At the r²SCAN level, Fe₃CoPt₂Ni₂ in Pmmm shows a cell length a of 3.676 Å, a unit-cell parameter b of 3.709 Å and a length of lattice vector c of 7.329 Å.
According to HSE06, a Si substitutional on W in SrWO₄ in C2/c (1 out of 4) has a substitution energy of 3.61 eV.
At the PET-OMat-S (machine-learned potential) level, ScFeIrRh in F4̄3m (remark: without LO-TO splitting) shows a highest phonon wavenumber at q = 0 (without LO–TO splitting) of 257 cm⁻¹.
According to PET-OMat-S (machine-learned potential), Nb₂W₂Mo₃ in C2/m has a bulk modulus B of 241 GPa.
At the PBEsol level, CaFeC in P4/nmm shows a formation energy of -0.20 eV/atom.
At the r²SCAN level, Ca12GaAu15 in R-3 shows a cell length a of 13.85 Å and a length of lattice vector c of 11.75 Å.
At the HSE06 level, YAl₂InN₄ in P2/m shows a highest zone-center phonon frequency of the computed cell of 676.1 cm⁻¹.
In the lab, La3AlN (Pm-3m) shows a = 5.09 Å (X-ray diffraction). According to r²SCAN, antiperovskite La3AlN in Pm-3m has a cell length a of 5.101 Å.
According to HSE06, a Te substitutional on Sb (site 3 of 3) in In₂Al₄As₃Sb₃ in P3m1 (1 out of 12) has a theoretical largest gap near EF of 0.975 eV and a theoretical HOMO-LUMO gap of 0.000 eV.
According to PBEsol, RuIr₃S₈ in R3̄ has an electronic density of states near the Fermi level (within about 0.4 eV) of 0.609 states/eV per atom, a Voigt–Reuss–Hill shear modulus of 108.2 GPa, a VRH Young's modulus of 272.4 GPa, a highest zone-center phonon frequency of the computed cell of 420.6 cm⁻¹, a ΔE_mix vs. Pa3̄ IrS₂ and Pa3̄ RuS₂ of 4.973 meV/atom and a VRH Poisson's ratio of 0.259.
According to r²SCAN, Mn₄Fe₂Pd₂CoNi₃ in I4mm has a formation energy of -0.25 eV/atom.
At the HSE06 level, the (110) face of MoRu₃Al₂ in P4/mmm (slab thickness = 6.3 Å) shows a vacuum work function of 4.91 eV.
According to PBEsol, a (001) film of Fe4Zn3 (about 10 Å thick ({100} on the underlying cubic axes), with Ag for the outermost Zn) has an average nearest-neighbor distance of 2.493 Å, a vertical height h between the lowest and highest atoms of 8.944 Å and a substituent–host nearest-neighbor distance in the film of 2.704 Å.
According to PET-OMat-S (machine-learned potential), ordered Ga₀.₅In₀.₅As in Pmc2₁ has a volume of 26.6 Å^3/atom.
According to PET-OMAD-S (machine-learned potential), ordered Sr₂.₅Ca₀.₅Zn₂ in P4/mmm has a Voigt–Reuss–Hill shear modulus of 16.76 GPa, a VRH Young's modulus of 40.57 GPa, an elastic stiffness coefficient c11 of 47.07 GPa, an elastic stiffness coefficient c12 of 11.65 GPa, an elastic stiffness coefficient c13 of 13.85 GPa and an elastic stiffness coefficient c33 of 37.75 GPa.
According to r²SCAN, ordered AlP₀.₂₅As₀.₂₅Sb₀.₅ in P3m1 has a cell length a of 4.143 Å and a length of lattice vector c of 13.68 Å.
According to r²SCAN, BaRh₂Zn₂ in I4/mmm has a cell length a of 4.545 Å and a length of lattice vector c of 9.906 Å.
According to OFR2, TaZnAl₂ in P4/mmm has an electronic density of states near the Fermi level (within about 0.4 eV) of 0.417 states/eV per atom.
According to LDA, neutral Al on the Y site in ordered YCu₂Ga₀.₅Al₁.₅ in P4̄m2 (30-site supercell, all Δμ = 0 relative to the elemental phases) (remark: doubtful: it includes the strain energy of another functional's geometry) has an E_f of 2.98 eV.
At the r²SCAN level, Cs3NaAu2As2 in Pm shows a theoretical bandgap energy of 1.03 eV.
According to AM05, ordered HgSe₀.₅Te₀.₅ in R3m (remark: doubtful: it includes the strain energy of another functional's geometry) has a formation energy of -0.19 eV/atom.
At the HSE06 level, ordered Rb₀.₈K₀.₂F in I4/mmm shows a theoretical direct band gap of 7.637 eV.
According to r²SCAN, VSnS₄ in P2₁/c (remark: doubtful) has a formation energy of -0.58 eV/atom.
According to r²SCAN, LaCoGa6 in P4/mmm has an electronic density of states near the Fermi level (within about 0.4 eV) of 0.396 states/eV per atom.
According to vdW-DF2, a Cu substitutional on Zn in Ag₄Zn in C2/m (1 out of 7) has an electronic density of states near the Fermi level (within about 0.4 eV) of 0.264 states/eV per atom.
According to GAM, the (010) face of Hf₃NbCN₂ in Imm2 (slab thickness = 4.5 Å) (remark: doubtful: it includes the strain energy of another functional's geometry) has a surface energy of 1.35 J/m2.
According to r²SCAN, a Ge substitutional on Si (next to 5 Ni and 4 Pt) in PtNi₃Si₂ in P4mm (1 out of 8) has a cell length a of 3.497 Å, a length of lattice vector c of 5.951 Å, an average distance from the dopant site to its 9 nearest neighbors of 2.477 Å and a volumetric strain based on volume per atom of 1.010 %.
According to r2SCAN+D3(BJ)-ATM, HfNbTi₂C₄ in Cm has a volume of 11.0 Å^3/atom.
At the HSE06 level, the (100) face of LaZnRhGe₂ in I4̄m2 (slab thickness = 4.2 Å) (remark: doubtful: it includes the strain energy of another functional's geometry) shows a surface energy of 1.21 J/m2.
According to optB88-vdW, an Au substitutional on Si in SiO₂ in P6₃22 (1 out of 12) (remark: doubtful: it includes the strain energy of another functional's geometry) has a substitution energy of 12.67 eV.
At the PBEsol level, the (112̄0) face of Y₂SnN in P6₃/mmc (slab thickness = 8.7 Å) shows a vacuum work function of 2.94 eV.
At the optPBE-vdW level, Cu₂GeSTe₂ in Cm shows an electronic density of states near the Fermi level (within about 0.4 eV) of 0.316 states/eV per atom.